Simulation summary

Calculations on W2Se3Te [P-6m2] (P3m1 order with 15% unlike pairs) with DFT (LDA) yield an electron band mass of 0.40 mₑ. With DFT (r2SCAN), we obtain for the lithium manganese zinc oxide Li₄Mn₃ZnO₈ [C2/m, no. 12] a magnetic moment per atom of 0.69 μ_B/atom. Calculations on La₂O₂Se [P3̄m1, no. 164] (-3% biaxial strain parallel to (0001), zero out-of-plane strain) with DFT-PBE yield an average distance from each atom to its closest neighbor of 2.522 angstrom, a shortest La–X distance (X in the first shell) of 2.383 angstrom and a longest La bond length in the first coordination shell of 2.435 angstrom. With DFT-PBE, we obtain for B2 YZn a volume of 22.8 Å³ per atom. As measured, YZn (Pm-3m) has a volume of 22.56 Å³/atom (diffraction). Calculations on B1 FLi with SevenNet-l3i5 (machine-learned potential) yield a volume of 8.5 Å³ per atom. Experimentally, FLi (Fm-3m) has a volume of 8.17 Å³/atom (diffraction). With DFT-PBE, we obtain for Ge₃HfN₈SiSn [Pm, no. 6] (ε_[100] = +0.75%, uniaxial) an energy difference ΔE with respect to the unstrained lattice of 0.258 meV per atom and a longitudinal stress in uniaxial tension (+) or compression (−) of 0.828 GPa. With r²SCAN+D3(BJ), we obtain for S₃SeTiZr [P3m1, no. 156] (ε_[112̄0] = -1%, uniaxial) a lattice parameter a of 3.573 angstrom, a lattice constant c of 11.68 angstrom, a mass per unit volume of 4.066 g/cm^3, an average distance from each atom to its closest neighbor of 2.510 angstrom, a shortest S–X distance (X in the first shell) of 2.451 angstrom and a longest S bond length in the first coordination shell of 2.529 angstrom. With DFT-PBEsol, we obtain for MgLa₂Ni₂ intermetallic [P4/mbm, no. 127] (+2% biaxial strain parallel to (001), zero out-of-plane strain) an average in-plane stress (tensile positive) of 2.373 GPa. Calculations on Br₃K₄P₃ [Cm, no. 8] with DFT-PBE (remark: doubtful) yield a mh* (harmonic average over directions) of 3.903 mₑ. Calculations on Hf2ZrTiS8 [P2/m] (-2% biaxial strain in the (001) plane) with PBE+D3(BJ) yield a volume of 20.1 Å³ per atom. Calculations on the tin germanide SnGe₉ [Imm2, no. 44] (ε_[100] = +2.25%, uniaxial) with GFN1-xTB (tight binding) yield a volume of 25.2 Å³ per atom. Calculations on HgPbSSe [P4/mmm, no. 123] (keeping the PbCdSSe lattice) with DFT (r2SCAN) yield a calculated band gap of 0.00 eV. With PW91, we obtain for cubic perovskite BaO₃Ti a volume of 13.0 Å³ per atom. When BaO3Ti (Pm-3m) is measured, the volume is 12.86 Å³/atom (diffraction). Calculations on CaPb [P4/mmm] with RPBE yield an electronic density of states near the Fermi level (within about 0.4 eV) of 0.411 states/eV per atom. Calculations on Ga4PAsSb2 [Cm] (+1.6% biaxial strain in the (001) plane) with hybrid DFT (HSE06) yield a calculated direct gap Eg,dir of 0.963 eV. With DFT-PBEsol, we obtain for Ta2NbGe6 [C222] (+1% biaxial strain in the (010) plane) a lattice parameter a of 4.986 angstrom, a b of 8.510 angstrom, a lattice constant c of 6.820 angstrom, a mass per unit volume of 10.22 g/cm^3, an average distance from each atom to its closest neighbor of 2.679 angstrom and a shortest Ta–X distance (X in the first shell) of 2.690 angstrom. Calculations on the magnesium boride Mg₂B [P4₂/mnm, no. 136] with PET-MAD-S 1.6 (machine-learned potential) yield a shear modulus (VRH average) of 31.47 GPa and an isotropic Young's modulus in the Voigt–Reuss–Hill (VRH) scheme of 80.00 GPa. Calculations on BrGa₂P [R3m, no. 160] with rev-vdW-DF2 yield an electron band mass of 0.40 mₑ. With rev-vdW-DF2, we obtain for Sr2Sn2As3Cl3 [Cm] (-1.5% biaxial strain in the (100) plane) a lattice parameter a of 15.77 angstrom, a b of 4.212 angstrom, a lattice constant c of 8.862 angstrom, a mass per unit volume of 4.536 g/cm^3, an average distance from each atom to its closest neighbor of 2.824 angstrom and a shortest Sr–X distance (X in the first shell) of 2.836 angstrom. Calculations on the indium aluminum gallium selenide InAl₂GaSe₆ [Cm, no. 8] with HSE06@PBE yield a calculated band gap of 1.08 eV. With DFT-PBEsol, we obtain for HfPtSi [Pnma] a mass per unit volume of 14.09 g/cm^3, an average distance from each atom to its closest neighbor of 2.549 angstrom, a lattice parameter a of 6.525 angstrom, a b of 3.869 angstrom, a lattice constant c of 7.502 angstrom and a mean Hf-site bond distance (CN = 15) of 3.020 angstrom. Measurements on HfPtSi (Pnma) find a = 6.55, b = 3.881, c = 7.505 Å (quoted from experiment, on the paper's own axes). With revPBE, we obtain for the copper cadmium arsenide CuCd₄As₃ [P6̄m2, no. 187] (pressurized to 2 GPa) an electronic density of states near the Fermi level (within about 0.2 eV) of 0.326 states/eV per atom. With PET-OMAD-S (machine-learned potential), we obtain for zinc-blende GeSn ((001) plane strained biaxially by -3%) an energy difference ΔE with respect to the unstrained lattice of 12.50 meV per atom and an average in-plane stress (tensile positive) of -2.314 GPa. Calculations on Sn2GeSi5 [P3m1] with PET-MAD-S 1.6 (machine-learned potential) yield a second-order elastic constant C44 of 31.62 GPa, a VRH Poisson's ratio of 0.280, an empirical Vickers hardness estimate of 5.326 GPa, a longitudinal wave velocity of the polycrystalline aggregate of 5.394 km/s, a polycrystalline transverse sound velocity of 2.983 km/s and a Debye temperature (elastic) of 345.0 K. Calculations on a freestanding sheet of zirconium selenide ZrSe₂ (in-plane uniaxial ε = +3%, ⊥ shortest lattice translation) with DFT (r2SCAN) yield an IP of 5.86 eV. Calculations on the hafnium titanium vanadium nitride HfTiV₂N₄ [P2/m, no. 10] with DFT-PBE yield an electronic density of states near the Fermi level (within about 0.2 eV) of 0.517 states/eV per atom. Calculations on Ba₄KOSb₃ [I4/mcm, no. 140] with DFT (r2SCAN) (remark: doubtful: it includes the strain energy of another functional's geometry) yield a formation energy per atom of -1.54 eV/atom. Calculations on ZnSnPAs [I212121] (+2% biaxial strain in the (001) plane) with DFT-PBE yield a longest As bond length in the first coordination shell of 2.650 angstrom and a strain component in the direction normal to (001) of -1.899 %. With PET-MAD-S 1.6 (machine-learned potential), we obtain for the tantalum tungsten platinum telluride TaWPt₂Te₈ [P2/m, no. 10] a bulk modulus of 39 GPa. Calculations on NaLiHg [P-6m2] (on the lattice of NaAuHg) with DFT-PBE yield a lowest zone-centre optic mode frequency (negative when imaginary) of -49.23 cm^-1. Calculations on a freestanding sheet of molybdenum selenide MoSe₂ (in-plane strain: -1%, biaxial) with DFT (r2SCAN) (remark: without LO-TO splitting) yield a highest Γ-point phonon frequency of 356 cm^-1. With HSEsol, we obtain for a freestanding sheet of HfSeTe a calculated band gap of 0.37 eV.